crystal	symmetry	system	theory	remark	result	experimental value
AlGaInP₃	Imm2	biaxial ε_∥ = +1%, (001) plane	GGA-PBEsol	-	distance from Ga to its farthest first-shell neighbor 2.392 Å; strain perpendicular to the (001) plane -1.033 %	-
HfSc3N4	Pm-3m	+3% uniaxial strain along [001]	MACE-MPA-0 (machine-learned potential)	-	elastic strain energy 11.36 meV atom⁻¹; σ_uniaxial (tensile > 0) 10.12 GPa	-
SiGe	I4̄m2	-	GGA-PBEsol	-	ρ_calc 5.041 g cm⁻³; average nearest-neighbour interatomic distance 2.570 Å; a-axis length 4.959 Å; lattice constant c 2.698 Å; average nearest-neighbor distance at the 6-coordinate Si site 2.612 Å	-
Al₂LuLaO₆	Imm2	biaxial ε_∥ = -1.5%, (100) plane	GGA-PBEsol	-	distance from La to its farthest first-shell neighbor 2.475 Å; strain perpendicular to the (100) plane 0.899 %	-
Cr5Tl2Sn	F222	-	GGA-PBE	-	largest local magnetic moment (spin contribution) 3.250 μB	-
CuNaH₂S₂	Pccm	-	HSE	-	computed smallest valence-to-conduction band gap at the same k-point 2.983 eV	-
rocksalt NdS	-	uniaxial strain ∥ [001]: +2.4%	PBEsol+U	doubtful: the cell isn't fully relaxed	net magnetic moment μ 1.78 Bohr magnetons per atom	-
SnP	I4mm	-	r²SCAN	-	D(E) averaged from about 0.2 eV below to about 0.2 eV above E_F 0.234 states/eV per atom; Fermi-surface average of v_F 14.28 10⁵ m/s	-
Mn₂SrO₄	Pnma	-	PBE+U	-	net magnetic moment μ 1.14 Bohr magnetons per atom	-
anti-Ruddlesden-Popper Ca4Sb2O	I4/mmm	-	GGA-PBE	-	mean atomic volume 25.9 A^3/atom	volume 25.53 Å³/atom (diffraction)
AlInO₃	R3c	(0001) in-plane biaxial strain of +2%, no out-of-plane cell relaxation	r²SCAN+D4	-	computed smallest valence-to-conduction band gap at the same k-point 2.643 eV	-
AlGa₂N₃	P3m1	biaxial ε_∥ = +1.2%, (101̄0) plane	GGA-PBE	-	lattice constant c 15.71 Å; ρ_calc 4.982 g cm⁻³; average nearest-neighbour interatomic distance 1.944 Å; shortest Ga–X distance (X in the first shell) 1.958 Å; distance from Ga to its farthest first-shell neighbor 2.003 Å; strain perpendicular to the (101̄0) plane -0.691 %	-
purple plague (Al₂Au)	Fm3̄m	-	r²SCAN	-	mean atomic volume 18.1 A^3/atom	volume 18.00 Å³/atom (diffraction)
Be₂HgCdS₄	P3m1	-	GGA-PBE	doubtful	mean electronic dielectric constant ε_∞ 6.481; zero-frequency electronic refractive index (directional average) 2.546	-
VNb₂Ta₃N₆	P6̄	+1% strain along the [0001] axis, no transverse cell relaxation	GGA-PBEsol	-	D(E) averaged from about 0.4 eV below to about 0.4 eV above E_F 0.169 states/eV per atom; elastic strain energy 2.237 meV atom⁻¹; σ_uniaxial (tensile > 0) 6.359 GPa	-
CaMn2As2	P-3m1	+2% biaxial strain in the (0001) plane, other dimensions held	GGA-PBE	doubtful	D(E) averaged from about 0.2 eV below to about 0.2 eV above E_F 0.177 states/eV per atom	-